Calculated properties

Within HISS, Cu2MnZrSe4 in Fmm2, no. 42 is found to have a max. atomic spin moment ms of 4.591 μB.

Within HSE06, ordered Sc0.5In0.5N in P3m1, no. 156 (uniaxial [1-100] strain of -4.5%) is found to have a calculated direct gap Eg,dir of 2.291 eV.

Within HISS, Heusler HfCo2Sn in Fm-3m, no. 225 is found to have a calculated Eg of 0.00 eV.

Within BLYP, Ga3AlP2Sb2 in Cmm2, no. 35 is found to have a formation energy per atom of -0.34 eV/atom.

3R-WSe2 in R3m was studied in rev-vdW-DF2, where its lattice parameter a equals 3.301 angstrom, its c equals 19.65 angstrom, its ρ_calc equals 9.181 g/cm^3, its ⟨dNN⟩ equals 2.538 angstrom, its shortest Se–neighbor distance in the first coordination shell equals 2.538 angstrom and its longest Se–X distance (X = first-shell neighbor) equals 2.539 angstrom. In experiments on WSe2 (hexagonal, P63/mmc), the density is 9.2 g/cm³ (298 K).

Ag5Li in Pmmm (on the lattice of Ag5Cu) was studied in LDA, where its calculated Eg equals 0.00 eV.

CaIrSn3 in I4mm was studied in PBEsol (remark: without LO-TO splitting), where its highest Γ-point phonon frequency equals 216 cm-1.

Within r2SCAN, Pd2P4SO11 in P2 is found to have a formation energy per atom of -1.68 eV/atom.

Within PBEsol, Pd6Ge2S in P-62m, no. 189 is found to have a volume of 14.5 Å3/atom.

Within PET-OMat-S (machine-learned potential), CaYCo2Ge2 in P-3m1, no. 164 (remark: doubtful: it relaxed to a cell whose proportions differ from the given one's by over 8%) is found to have a volume of 19.3 Å3/atom.

Within PBEsol, BaCaCdAs2 in Cmc2_1, no. 36 is found to have a bulk modulus B of 46 GPa.

Zr4HfGa in P4/mmm, no. 123 was studied in PBEsol, where its density of electronic states g(E) within roughly 0.4 eV on either side of the Fermi level equals 1.137 states/eV per atom and its highest phonon frequency at q = 0 for the cell used in the calculation equals 218.7 cm-1.

Within PET-OMAD-S (machine-learned potential), Pd2Ni4ZnCd5 in I4/mmm, no. 139 (at a pressure of 4.5 GPa) is found to have a volume of 14.2 Å3/atom.

Within LDA, In2GaAl2Sb5 in Imm2, no. 44 (remark: without LO-TO splitting) is found to have a highest Γ-point phonon frequency of 315 cm-1.

TaIrPtNi in Pmmm, no. 47 was studied in LDA, where its volume equals 13.9 Å3/atom.

Within r2SCAN, Y4AsP2Se in P2/m is found to have a volume of 23.6 Å3/atom.

ZnAu3 in Pm-3m, no. 221 was studied in HSEsol, where its volume equals 16.2 Å3/atom. As measured, ZnAu3 (Cmce) has a volume of 16.26 Å³/atom (diffraction).

CoAl5 in P4/mmm, no. 123 was studied in EAM (force field), where its volume equals 15.7 Å3/atom.

Within HISS, PtGe2 in Pnnm, no. 58 (-2% (001) biaxial strain) is found to have a density of electronic states g(E) within roughly 0.2 eV on either side of the Fermi level of 0.275 states/eV per atom, a ΔE vs. the undeformed cell of 15.14 meV/atom and a ⟨σ∥⟩ (tension positive) of -6.662 GPa.

Ga2NP in R3m, no. 160 (-1.5% (0001) biaxial strain) was studied in HSE06, where its ΔE vs. the undeformed cell equals 4.740 meV/atom and its ⟨σ∥⟩ (tension positive) equals -3.630 GPa.

Within HSE06, CaO2 in Cmcm, no. 63 is found to have a calculated Eg of 4.37 eV.

AgCuZnSiTe4 in I-4, no. 82 was studied in r2SCAN, where its hole effective mass (harmonic mean over directions) equals 0.217 m₀ and its highest phonon frequency at q = 0 for the cell used in the calculation equals 324.5 cm-1.

BSi2As in I-42d, no. 122 was studied in MACE-MPA-0 (machine-learned potential), where its formation energy per atom equals 0.05 eV/atom.

Within PET-OMat-S (machine-learned potential), B1 SrO (-1.6% (001) biaxial strain) is found to have a volume of 17.2 Å3/atom. In the lab, unstrained SrO (Fm-3m) shows a volume of 17.18 Å³/atom (diffraction).

InGaAl4N3P3 in Cm, no. 8 (+3% strain along [100], no Poisson relaxation) was studied in HSE06, where its calculated Eg equals 0.81 eV.

HgZn3TeSe3 in Pm, no. 6 was studied in HSE06, where its average Hg-site bond length (4 nearest neighbors) equals 2.689 angstrom.

Within PET-OMat-S (machine-learned potential), AuSbSe2 in R-3m is found to have a minimum optical phonon frequency ω_min at the Γ point (imaginary modes negative) of 31.26 cm-1.

Mg2GeTe4 in I-42m was studied in MACE-MPA-0 (machine-learned potential) (remark: without LO-TO splitting), where its highest Γ-point phonon frequency equals 230 cm-1.

Within LDA, bronze-phase TiO2 (+1.5% strain along [001], no Poisson relaxation) is found to have a ΔE vs. the undeformed cell of 2.657 meV/atom and a uniaxial stress (tension positive) of 4.766 GPa.

Y2InO in R-3m was studied in PBEsol, where its volume equals 20.0 Å3/atom.

Within SevenNet-l3i5 (machine-learned potential), Ca2N2S in C2/c, no. 15 (+1.6% strain along [010], no Poisson relaxation) is found to have a minimum optical phonon frequency ω_min at the Γ point (imaginary modes negative) of 109.9 cm-1.

Within SG4, InB4N5 in I-4m2, no. 119 is found to have a minimum optical phonon frequency ω_min at the Γ point (imaginary modes negative) of 126.5 cm-1.